Computed values

When Ge:Ga (N_Ga = 10^19.7 cm⁻³, T_growth = 900 °C) is calculated with HSE (25% exact exchange in Si, 33% in Ge) defect energies with mass action (remark: in holes, at the solubility limit), the log10 of the doping limit per cubic centimeter is 20.72.
We ran G0W0 with spin-orbit coupling on double perovskite cesium sodium bismuth chloride and found that its calculated electronic band gap is 5.2 eV. Experimentally, it has an optical gap of 3.1 eV (powder, diffuse reflectance).
When OsNpB₄ [Cmmm] is calculated with r2SCAN, the highest magnetic moment on any atom is 2.97 Bohr magnetons, the net magnetization is 0.00 T, the magnitude of the spin polarisation P at the Fermi energy is 0.0 % and the energy advantage of parallel spin alignment over the best alternative arrangement is -23 meV per magnetic atom.
When potassium magnesium chloride [Pm-3m] is calculated with r2SCAN+rVV10, the mass density is 2.34 g/cm^3, the E_compound − E_competing phases is 24 meV per atom and the E_coh per atom is 3.60 eV per atom. In experiments on KMgCl3 (phase not stated), the density is 2.2 g/cm³.
We ran VASP (PBE) on (I + H)/Si(111) at coverages θ_I = 2/3 and θ_H = 1/3 and found that its grafting energy E_graft is -0.363 eV per site.
When Pt₈NbTi [P-4m2] is calculated with r2SCAN, the mass density is 18.40 g/cm^3, the E_compound − E_competing phases is 5 meV per atom, the E_coh per atom is 6.34 eV per atom and the D(E_F) is 0.68 per eV per atom.
We ran rev-vdW-DF2 on Zn₃PbNa₂Cl₁₂ [P-31m] and found that its mass density is 3.44 g/cm^3.
When B4O5S [P21/m] is calculated with r2SCAN, the high-frequency dielectric constant ε_∞ (r2SCAN) is 2.74.
When ThMn2Si2 [I4/mmm] is calculated with PBE, the heat of formation is -0.6 eV per atom.
When marcasite-type osmium diphosphide [Pnnm] is calculated with HSE06, the K_HSE06 is 237 GPa, the shear modulus calculated with the HSE06 hybrid functional is 179 GPa and the E (HSE06) is 430 GPa.
We ran r2SCAN on CuMgSi [P4/nmm] and found that its mass density is 4.10 g/cm^3, its E_compound − E_competing phases is 38 meV per atom, its E_coh per atom is 3.58 eV per atom and its D(E_F) is 0.28 per eV per atom.
We ran r2SCAN on Pd₂Sm₅Sb [I4/mcm] and found that its V/N is 27 Å³ per atom.
When a (10-11) slab of heazlewoodite (nickel subsulfide) (ISPIN = 1) is calculated with PBE, the γ_surf is 0.7 J/m^2.
When CdBiSbO₆ [P312] is calculated with HSE06, the calculated minimum direct band gap is 2.50 eV.
When a (011)-oriented RaSeS surface [Fmmm] is calculated with r2SCAN+rVV10, the ionization potential (IP) is 4.0 eV.
We ran r2SCAN on TaOI2 [C2/m] and found that its high-frequency dielectric constant ε_∞ (r2SCAN) is 6.47.